Simulation summary

Task: estimate the B3PW91 result for GaN in P-6m2.
Answer: calculated smallest direct gap 3.084 eV
In experiments on GaN (P63mc), the band gap is 3.4 eV (bulk).

Q: What does PET-MAD-S 1.6 (machine-learned potential) give for Hf2CN in P4/mmm?
A: The formation energy is -1.58 eV/atom.

Q: What does r2SCAN+rVV10 give for hexagonal nickel monoselenide in P63/mmc?
A: The volume is 15.0 Å³/atom.
In the lab, it shows a volume of 15.51 Å³/atom (diffraction).

Task: estimate the DFT (PBE) result for BaSrMn2O6 in P-6m2 (remark: not the ground state; doubtful: the gap is so narrow that the bands may be inverted).
Answer: hole mass (harmonic mean over directions) 3.015 m_e

Task: estimate the r2SCAN meta-GGA result for LuMn4Al8 in I4/mmm (at 2 GPa).
Answer: volume 14.0 Å³/atom

Task: estimate the SevenNet-l3i5 (machine-learned potential) result for Y2LuScO6 in R3 (R3 order with 23% unlike pairs).
Answer: formation energy -3.54 eV/atom

Q: What does MACE-MPA-0 (machine-learned potential) give for GeSi5C6 in P3m1?
A: The volume is 10.8 Å³/atom.

Task: estimate the DFT (PBEsol) result for Co2NiSi6 in I4/mmm (+2% biaxial strain in the (001) plane).
Answer: density of states within about 0.2 eV of the Fermi level 0.248 states/eV per atom, energy relative to the unstrained cell 7.127 meV/atom and mean in-plane stress, positive in tension 4.591 GPa